With BEEF-vdW, we obtain for neutral In_Al (site 3 of 5) in trigonal Al5As3InP3 (P3m1, no. 156) (36-atom cell) a density of states within about 0.4 eV of the Fermi energy of 0.251 states/eV per atom.
Calculations on Sb substituting for P (site 2 of 2) in MgCu2P2O8 (P1) (1 in 8) with B3LYP yield a calculated ε(lowest unoccupied) − ε(highest occupied) of 3.504 eV, a total spin moment m_s of the cell of 0.000 μ_B and a largest local spin magnetic moment μ_spin of 0.775 μ_B.
With TASK, we obtain for Bi_S in monoclinic Cl6K2S (C2/m, no. 12) (1 in 4) a total spin moment m_s of the cell of 1 μ_B and a largest local spin magnetic moment μ_spin of 0.136 μ_B.
With LAK, we obtain for Y2TaNbN4O2 (Pm) an enthalpy of formation of -2.2 eV per atom.
Calculations on tetragonal Ag3AuY2(110) surface (P4mm, no. 99) (10.4 Å film) with hybrid DFT (HSE06) (remark: doubtful) yield a density of states within about 0.2 eV of the Fermi energy of 0.501 states/eV per atom.
Calculations on rhombohedral Ga2MgPt2Zn2(11-20) surface (R-3m, no. 166) (10.8 Å film) with DFT (r2SCAN) yield a WF of 4.6 eV.
Calculations on Ge substituting for Ga in LaGaAl (P63/mmc) (1 in 8) with DFT (r2SCAN) yield an energy of substitution of -0.4 eV.
Calculations on neutral Rh_i in tetragonal PtRhSi2Y (I-4m2, no. 119) (25-atom cell) with optPBE-vdW yield a density of states within about 0.4 eV of the Fermi energy of 0.484 states/eV per atom.
With GW (G0W0 from HSE06), we obtain for YScN2 (C2/m) a calculated width of the largest electronic gap close to E_F of 0.962 eV and a calculated ε(lowest unoccupied) − ε(highest occupied) of 0.962 eV.
With DFT (r2SCAN), we obtain for Ti5RuFe4 (P4/mmm) a density of states within about 0.4 eV of the Fermi energy of 0.310 states/eV per atom.
With hybrid DFT (HSE06), we obtain for tetragonal Nb2Si(100) surface (I4/mcm, no. 140) (9.2 Å film) a density of states within about 0.2 eV of the Fermi energy of 0.570 states/eV per atom.
Calculations on orthorhombic Br5Fr4Rb (Immm, no. 71) with hybrid DFT (HSE06) yield a volume of 51 Å³ per atom.
Calculations on O substituting for N in W3Ni2N (P4132) (1 in 4) with DFT (r2SCAN) yield an energy of substitution of -0.3 eV.
With DFT (r2SCAN), we obtain for neutral H_i in cubic AuZn (P213, no. 198) (32-atom cell) a density of states within about 0.4 eV of the Fermi energy of 0.197 states/eV per atom.
With PET-OMat-S (machine-learned potential), we obtain for Ca_Na in monoclinic La2NaO6Ru (P21/c, no. 14) (1 in 4) (remark: not the ground state) an energy of substitution of -2.6 eV.
Calculations on neutral V_As (site 1 of 2) in rhombohedral As4S3SiY8 (R-3m, no. 166) (32-atom cell, from the pure elements) with SOGGA (remark: doubtful: it includes the strain energy of another functional's geometry) yield an E_f of 3.6 eV.
With hybrid DFT (HSE06), we obtain for S_C in trigonal C2Sc3 (P-3m1, no. 164) (1 in 14) an energy of substitution of -3.2 eV.
Calculations on neutral V_Hf (site 2 of 3) in orthorhombic CHf3N2Nb (Imm2, no. 44) (35-atom cell) with DFT (r2SCAN) yield an average outward displacement of the defect's nearest neighbors of 0.046 Å and a largest displacement of a host atom of 0.082 Å.
With PBEsol+DMFT, we obtain for W_Zr (8-fold site) in hexagonal MnSb3Zr5 (P63/mcm, no. 193) (1 in 20) a largest lasting magnetic moment of any d shell in the paramagnetic regime of 3.007 μ_B and a maximum instantaneous local moment of a d shell of 3.301 μ_B.
With MACE-MPA-0 (machine-learned potential), we obtain for full-Heusler AlCo2Mn a volume of 12 Å³ per atom.
Calculations on Fe_Cu in orthorhombic Cu3Nb4 (Cmmm, no. 65) (1 in 12) with DFT (r2SCAN) yield a lattice parameter along the a axis of 4.952 Å, a lattice parameter b of 8.545 Å, a c-axis lattice parameter of 5.008 Å, a mean dopant-site bond length (CN = 4) of 2.469 Å and a ΔV_atom/V_atom of -0.410 %.
In the lab, undoped YNbO4 (monoclinic fergusonite, C2/c) shows a band gap of 4.56 eV (powder, 300 K, diffuse reflectance). Calculations on Bi substituting for Nb in tetragonal YNbO4 (I41/a) (25% Bi) with HSE12 (remark: doubtful: the cells may differ in a second way, such as a distortion that only some of them made, so their differences needn't come from the stated change) yield a calculated width of the largest electronic gap close to E_F of 4.269 eV and a calculated ε(lowest unoccupied) − ε(highest occupied) of 4.269 eV.
Calculations on hexagonal AgAs2AuCa2(11-20) surface (P-6m2, no. 187) (8.8 Å film) with r2SCAN+SOC yield a VBM depth below vacuum of 4.2 eV.
Calculations on the (101) surface of Hf4ZnGa (P4/mcc) (6.1 Å film) with DFT (r2SCAN) yield a density of states within about 0.2 eV of the Fermi energy of 0.934 states/eV per atom.